First-principles data

Calculations on Ba2NiTeO6 (space group Fm-3m, No. 225) with r2SCAN (remark: not the ground state; without LO-TO splitting) yield a highest Γ-point phonon frequency of 703 cm-1. Experiment gives Ba2NiTeO6 (R-3m) a highest zone-centre phonon of 752 cm⁻¹ (polycrystal, 300 K, Raman).
With PBEsol, we obtain for TiMoNbIr (space group F-43m, No. 216) (on the lattice of TiTaNbIr) a λ_e-ph of 0.835 and an electronic mean free path ℓ at 300 K of 7.125 nm.
Calculations on cinnabar-type HgSe (space group P3_221, No. 154) with HSE06 yield a theoretical min. direct gap of 1.763 eV. Experimentally, HgSe (F-43m) has a band gap of 0.0 eV (zero-gap material).
With PBEsol, we obtain for Si2CGe (space group I-42d) (-1.5% biaxial strain in the (001) plane) an elastic strain energy of 5.119 meV per atom and a mean in-plane stress σ_∥ (positive = tensile) of -3.700 GPa.
With PBEsol, we obtain for ordered In0.6Al0.4P (space group R3m, No. 160) (remark: doubtful: two programs disagree under PBEsol) a κ_ph ∥ c at 300 K of 15.04 W/(m·K).
With PET-MAD-S 1.6 (machine-learned potential), we obtain for Ga2Al3As5 (space group I-4m2) (remark: without LO-TO splitting) a highest Γ-point phonon frequency of 393 cm-1.
With TM, we obtain for Tl3VSe4 (space group I-43m, No. 217) a ΔE_f of -0.52 eV/atom.
With HSE06, we obtain for Na4BaP2 (space group R-3m, No. 166) (on the lattice of Na4RaP2) an average distance from each atom to its closest neighbor of 2.987 Å and an average of the 14 shortest interatomic distances from the Ba site of 3.597 Å.
Calculations on Ba2AuCu (space group Fm-3m) with HSE06 yield a ΔE_f of -0.30 eV/atom.
Calculations on RbK4AuSb2 (space group R-3m, No. 166) with r2SCAN yield an average volume per atom of 37.4 Å3/atom.
With MACE-MPA-0 (machine-learned potential), we obtain for Rh4Pt (space group I4/m, No. 87) a minimum optical phonon frequency ω_min at the Γ point (imaginary modes negative) of 129.9 cm-1.
Calculations on LuAs2P (space group Pm, No. 6) (on the lattice of LaAs2P) with WC yield an electronic density of states near the Fermi level (within about 0.2 eV) of 0.098 states/eV per atom.